| formula | space group | system | expt. | theory | remark | result |
|---|---|---|---|---|---|---|
| wolframite-type MgMoO4 | - | Mn_Mo, 1 in 4 | MgMoO4 (C2/m): optical gap 4.97 eV (the energy at which the edge's Urbach tails converge, from 100 to 500 K, by optical absorption, on a single crystal) | HSE06 | doubtful | calculated widest DOS gap near the Fermi level E_F 1.746 eV |
| monoclinic HgIn2Se2Te2 | C2, monoclinic | - | - | HSE12s | - | calculated widest DOS gap near the Fermi level E_F 1.265 eV; calculated energy of the lowest unoccupied state relative to the highest occupied state 1.265 eV |
| rhombohedral Na2Mn3Cl8 | R-3m, rhombohedral | I_Cl (3-fold site), 1 in 16 | - | HSE06 | - | calculated widest DOS gap near the Fermi level E_F 4.333 eV; calculated energy of the lowest unoccupied state relative to the highest occupied state 4.333 eV; net spin magnetic moment per cell 30 μ_B; maximum local spin moment 4.584 μ_B |
| orthorhombic UCdO4 | Cmmm, orthorhombic | - | - | HSE06 | - | calculated widest DOS gap near the Fermi level E_F 3.871 eV; calculated energy of the lowest unoccupied state relative to the highest occupied state 3.871 eV |
| orthorhombic perovskite LaInO3 | - | Ga_In, 1 in 8 | - | HSE06 | - | calculated widest DOS gap near the Fermi level E_F 4.414 eV; calculated energy of the lowest unoccupied state relative to the highest occupied state 4.414 eV |
| InAl3P2As2 | P3m1 | - | - | PBEsol0 | - | calculated widest DOS gap near the Fermi level E_F 2.897 eV; calculated energy of the lowest unoccupied state relative to the highest occupied state 2.897 eV |
| GaAl4P4As | I-4 | neutral Ga vacancy, 40-atom cell | - | BLYP+SOC | - | calculated widest DOS gap near the Fermi level E_F 1.381 eV; calculated energy of the lowest unoccupied state relative to the highest occupied state 0.147 eV |
| WMo3Se2Te6 | Cm | - | - | LDA | - | calculated widest DOS gap near the Fermi level E_F 0.537 eV; calculated energy of the lowest unoccupied state relative to the highest occupied state 0.537 eV |
| tetragonal Rb2TeBr6 | I4/m, tetragonal | - | Rb2TeBr6 (Fm-3m): optical gap 2.07 eV (powder, UV-visible absorption edge) | HSE06 | - | calculated widest DOS gap near the Fermi level E_F 2.682 eV; calculated energy of the lowest unoccupied state relative to the highest occupied state 2.682 eV |
| orthorhombic MgVO3 | Cmcm, orthorhombic | Cl_O (2-fold site), 1 in 18 | - | HSE06 | - | calculated widest DOS gap near the Fermi level E_F 3.276 eV; calculated energy of the lowest unoccupied state relative to the highest occupied state 3.276 eV; net spin magnetic moment per cell 7 μ_B; maximum local spin moment 1.569 μ_B |
| FeGa3 | P42/mnm | Zr substituting for Fe, 1 in 8 | - | HSE06 | - | calculated widest DOS gap near the Fermi level E_F 0.536 eV; calculated energy of the lowest unoccupied state relative to the highest occupied state 0.536 eV |
| tetragonal MgLa2SiO6 | I4/m, tetragonal | Au_Mg, 1 in 4 | - | DD-PBE0 | doubtful | calculated widest DOS gap near the Fermi level E_F 2.689 eV |
| monoclinic YSc4GaN6 | P2/m, monoclinic | - | - | AM05 | - | calculated widest DOS gap near the Fermi level E_F 0.212 eV; calculated energy of the lowest unoccupied state relative to the highest occupied state 0.212 eV |
| beta-TaNO | P2_1/c, monoclinic | Sc_Ta, 1 in 8 | undoped TaNO (P21/c): band gap 2.5 eV | HSE06 | - | calculated widest DOS gap near the Fermi level E_F 2.552 eV; calculated energy of the lowest unoccupied state relative to the highest occupied state 0.000 eV |
| orthorhombic RbCdZrF7 | Cmcm, orthorhombic | Ba_Rb, 1 in 4 | - | HSE06 | - | calculated widest DOS gap near the Fermi level E_F 6.811 eV; calculated energy of the lowest unoccupied state relative to the highest occupied state 0.000 eV |
| monoclinic Cs2GeSe3 | C2/m, monoclinic | - | - | TASK | - | calculated widest DOS gap near the Fermi level E_F 2.773 eV; calculated energy of the lowest unoccupied state relative to the highest occupied state 2.773 eV |
| monoclinic ZrGeO4 | C2/c, monoclinic | Fe_Zr, 1 in 4 | - | DD-RSH-CAM | doubtful | calculated widest DOS gap near the Fermi level E_F 4.670 eV |
| TiC2O6 | P21/c | Zr substituting for Ti, 1 in 4 | - | vdW-DF-cx | - | calculated widest DOS gap near the Fermi level E_F 1.952 eV; calculated energy of the lowest unoccupied state relative to the highest occupied state 1.952 eV |
| monoclinic Al2Ti2GeO9 | C2/m, monoclinic | F_O (site 1 of 7), 1 in 18 | - | TM | - | calculated widest DOS gap near the Fermi level E_F 2.281 eV; calculated energy of the lowest unoccupied state relative to the highest occupied state 0.320 eV |
| rhombohedral Bi3SbSeTe5 | R3m, rhombohedral | I_Se, 1 in 4 | - | HSE06+D3(BJ) | - | calculated widest DOS gap near the Fermi level E_F 0.459 eV; calculated energy of the lowest unoccupied state relative to the highest occupied state 0.000 eV |
| rhombohedral KB2SbO6 | R-3, rhombohedral | Mo_Sb, 1 in 4 | - | HISS | - | calculated widest DOS gap near the Fermi level E_F 3.132 eV; calculated energy of the lowest unoccupied state relative to the highest occupied state 3.132 eV; net spin magnetic moment per cell 1 μ_B; maximum local spin moment 0.640 μ_B |
| trigonal ordered Cd0.125Hg0.25Zn0.625S | P3m1, trigonal | - | - | HSE06 | - | calculated widest DOS gap near the Fermi level E_F 1.401 eV; calculated energy of the lowest unoccupied state relative to the highest occupied state 1.401 eV |
| Ba3V2O8 | R-3m | Te substituting for V, 12.5% Te | undoped Ba3V2O8 (R-3m): band gap 3.8 eV (powder, diffuse reflectance) | HISS | doubtful: the cells may differ in a second way, such as a distortion that only some of them made, so their differences needn't come from the stated change | calculated widest DOS gap near the Fermi level E_F 2.942 eV; calculated energy of the lowest unoccupied state relative to the highest occupied state 2.564 eV |
| monoclinic ordered Cd0.4Hg0.6Se0.4Te0.6 | Cm, monoclinic | neutral V_Te (next to 4 Cd), 30-atom cell | - | HSE06 | - | calculated widest DOS gap near the Fermi level E_F 0.386 eV; calculated energy of the lowest unoccupied state relative to the highest occupied state 0.386 eV |
| orthorhombic ordered GaAs0.75Sb0.25 | C222_1, orthorhombic | - | GaAs0.75Sb0.25 (alloy, F-43m): band gap 1.08 eV (film, 300 K, photoemission) | HSE06 | - | calculated widest DOS gap near the Fermi level E_F 0.864 eV; calculated energy of the lowest unoccupied state relative to the highest occupied state 0.864 eV |
| trigonal BaSr2S3 | P-3m1, trigonal | neutral Ba_Sr, 24-atom cell | - | GW (G₀W₀@r2SCAN) | - | calculated widest DOS gap near the Fermi level E_F 3.865 eV; calculated energy of the lowest unoccupied state relative to the highest occupied state 3.865 eV |
| tetradymite-type Sb2SeTe2 | - | - | band gap 0.34 eV (296 K, optical transmission) | TASK | - | calculated widest DOS gap near the Fermi level E_F 0.549 eV; calculated energy of the lowest unoccupied state relative to the highest occupied state 0.549 eV |
| trigonal Be3CdZn2Te6 | P3m1, trigonal | - | - | LDA | - | calculated widest DOS gap near the Fermi level E_F 1.170 eV; calculated energy of the lowest unoccupied state relative to the highest occupied state 1.170 eV |
| ordered In0.875Ga0.125Se | - | neutral V_In (site 3 of 3) in a sheet, 32-atom cell | - | r2SCAN+D3(BJ) | - | calculated widest DOS gap near the Fermi level E_F 0.924 eV; calculated energy of the lowest unoccupied state relative to the highest occupied state 0.000 eV |
| trigonal ordered Ga0.875Al0.125Se0.875S0.125 | P3m1, trigonal | Ge_Ga (site 4 of 7), 1 in 21 | - | B1WC | doubtful | calculated widest DOS gap near the Fermi level E_F 0.453 eV; net spin magnetic moment per cell 1 μ_B |
| Ca2LaRuO6 | Pc | N substituting for O (site 4 of 6), 1 in 24 | - | HSE06 | not the ground state | calculated widest DOS gap near the Fermi level E_F 1.869 eV; calculated energy of the lowest unoccupied state relative to the highest occupied state 1.869 eV; net spin magnetic moment per cell 9 μ_B; maximum local spin moment 1.880 μ_B |
| SnGe3O8 | Pmmm | F substituting for O (site 3 of 4), 1 in 32 | - | GGA-PBEsol | - | calculated widest DOS gap near the Fermi level E_F 0.796 eV; calculated energy of the lowest unoccupied state relative to the highest occupied state 0.000 eV |